HSE06 predicts that h-TiAl2 (+2.25% shear strain between [100] and [001]) has a calculated bandgap of 0.00 eV. revTPSS predicts that NbVB8 (space group C2/m) (at 6 GPa) has a DOS near E_F (about ±0.2 eV) of 0.300 states/eV per atom. HSE06+BSE gives LiZnPO4 (space group I-4) (-0.5% uniaxial strain along [100]) an exciton binding energy (lowest direct state) of 1.257 eV, an E_opt (first bright exciton) of 5.891 eV and a refractive index at 589 nm including excitonic effects of 1.696. SOGGA11 predicts that HfTiNbPd (space group P4mm) has a ΔE_f of -0.35 eV atom⁻¹. SevenNet-0 (machine-learned potential) gives TiNbCu6 (space group P4/mmm) a modulus of rigidity (Hill average) of 27.79 GPa, an E_VRH of 78.49 GPa, an elastic stiffness constant C11 of 198.8 GPa, an elastic stiffness constant C12 of 102.5 GPa, an elastic stiffness constant C13 of 144.1 GPa and an elastic stiffness constant C33 of 160.0 GPa. LAK gives Ba2ZrTiN4 (space group P4mm) a ΔE_f of -1.50 eV atom⁻¹. r2SCAN predicts that WCu3 (space group Pmm2) (on the lattice of WAl3) has a calculated bandgap of 0.00 eV. r2SCAN+rVV10 gives WO3 (space group P-421m) a V/N of 13.8 Å3/atom. Measurements on WO3 (P21/c) find a volume of 13.24 Å³/atom (diffraction). r2SCAN predicts that Sc2PSe (space group P4/mmm) has an incompressibility of 97 GPa. HSE06 gives Sn3Si7 (space group I-4m2) (at 0.5 GPa) a V/N of 23.8 Å3/atom. vdW-DF-cx gives CaPbC4N4S4 (space group C2) (remark: doubtful: it includes the strain energy of another functional's geometry) a ΔE_f of -0.22 eV atom⁻¹. r2SCAN predicts that Zn3Sn3SbP5 (space group Cm) has a V/N of 23.9 Å3/atom. PBEsol predicts that Hg2Be3S4Se (space group R3m) has a frequency of the lowest Γ-point optical mode (negative values denote imaginary frequencies) of 10.05 1/cm. r2SCAN predicts that columbite TiO2 (-0.5% biaxial strain in the (001) plane) has a lattice parameter along the a axis of 4.523 Å, a lattice parameter b of 5.486 Å, a unit-cell parameter c of 4.914 Å, a crystallographic density D_x of 4.350 g cm⁻³, an average nearest-neighbor distance of 1.868 Å and a smallest first-neighbour distance of titanium of 1.868 Å. Experiment gives TiO2 (Pbcn) a = 4.531, b = 5.501, c = 4.906 Å (powder, on the paper's own axes). Experiment gives unstrained TiO2 (columbite TiO2-II, Pbcn) a density of 4.33 g/cm³. LDA gives BaZnAg3 (space group I4mm) a ΔE_f of -0.16 eV atom⁻¹. r2SCAN predicts that wurtzite GaP (space group P63mc) has a V/N of 20.3 Å3/atom. When GaP (F-43m) is measured, the volume is 20.24 Å³/atom (diffraction). r2SCAN+SOC predicts that In4GaP5 (space group I-4) (remark: doubtful: it includes the strain energy of another functional's geometry) has a ΔE_f of -0.40 eV atom⁻¹. PET-OMAD-S (machine-learned potential) predicts that ScPtSn (space group F-43m) (remark: without LO-TO splitting) has a maximum zone-center phonon frequency (no LO-TO splitting) of 207 1/cm. PBEsol predicts that HfVW2 (space group F-43m) has an intrinsic resistivity at 300 K of 12.0 uOhm cm. HSE12 gives MgScZr (space group P3m1) (remark: doubtful) an average Fermi velocity of 2.526 10⁵ m/s. Stillinger-Weber (force field) predicts that CdZn5S4Se2 (space group P3m1) (+6.75% shear strain between [0001] and [11-20]) has an E_strain of 9.542 meV/atom and a shearing stress of 2.144 GPa. r2SCAN gives Mg2Zn2SSe3 (space group P3m1) a calculated minimum direct energy gap of 2.163 eV. DD-PBE0 predicts that zinc-blende GaN (space group F-43m) (+3% uniaxial strain along [111]) has a calculated bandgap of 2.72 eV. In the lab, unstrained GaN (F-43m) shows a band gap of 3.28 eV. PBEsol predicts that Cd2PtAg (space group Pmmm) has a Poisson's ratio (Voigt–Reuss–Hill average) of 0.370, a longitudinal sound velocity v_l (polycrystalline) of 3.713 km/s, a S-wave velocity of the polycrystalline material of 1.684 km/s and a Debye temperature Θ_D from the average sound velocity of 218.5 K.